First-principles data

Calculations on trigonal ZnCdSSe(11-20) (space group P3m1, trigonal) (8.2-Å-thick slab) with PBE yield an ionization potential of 5.89 eV.
Calculations on substitutional In on the Ge site (InGe) in rhombohedral GeSb2Se2Te2 (space group R3m, rhombohedral) (1/4 substitution) with PET-OMAD-S (machine-learned potential) (remark: doubtful: it includes the strain energy of another functional's geometry) yield a substitutional energy of -0.48 eV.
With PBE+D3(BJ), we obtain for a freestanding sheet of monoclinic TaBiS2Se2 (space group Cm, monoclinic) (2-layer) a mean nearest-neighbour (NN) spacing of 2.548 Å, a height difference Δz between the highest and lowest atoms of 9.694 Å and a mean interlayer spacing ⟨d⟩ of 6.103 Å.
With HSE06, we obtain for trigonal ZnHgSe2(11-20) (space group P3m1, trigonal) (8.3-Å-thick slab) an ionization potential of 6.18 eV.
With LDA, we obtain for rock-salt InAs(0 0 1) (11.5-Å-thick slab) a theoretical band gap of 0.00 eV. In experiments on bulk InAs (F-43m), the band gap is 0.36 eV.
Calculations on substitutional Al on the Si site (AlSi) (next to 1 Ge and 3 Si) in cubic GeSi7 (space group P-43m, cubic) (1/28 substitution) with PBEsol yield a theoretical energy separation between the highest filled and lowest empty states of 0.000 eV.
Calculations on rhombohedral Pb2CGe (space group R3m, rhombohedral) with PBEsol yield a DOS within ~0.2 eV of EF of 0.271 states/eV per atom and an average vF of 5.528 10⁵ m/s.
Calculations on the (100) surface of Ag3Sb (space group Pmmn) (12.0 Å film) with PBEsol yield a mean nearest-neighbour (NN) spacing of 2.907 Å, a film thickness measured between the outermost atomic centers of 9.802 Å and a separation of the closest pair of atoms of 2.874 Å.
With RPBE, we obtain for monoclinic CuLiAg2Lu4S8 (space group Cm, monoclinic) a theoretical band gap of 2.01 eV.
With LDA, we obtain for the neutral Pb vacancy (VPb) in rhombohedral SnPbSe2Te (space group R3m, rhombohedral) (periodic cell with 35 atoms) a DOS within ~0.4 eV of EF of 0.501 states/eV per atom.
With EAM (force field), we obtain for L10 NiPd a wavenumber of the lowest-lying optical phonon at the Brillouin zone centre (negative if imaginary) of 167.2 cm^-1.
Calculations on neutral antisite Zr on the Hf sublattice (ZrHf) in tetragonal ZrHfN2 (space group I41/amd, tetragonal) (periodic cell with 32 atoms) with PBE yield an average outward breathing displacement of the defect's nearest neighbours of 0.036 Å and a displacement d_max of the most displaced host atom of 0.038 Å.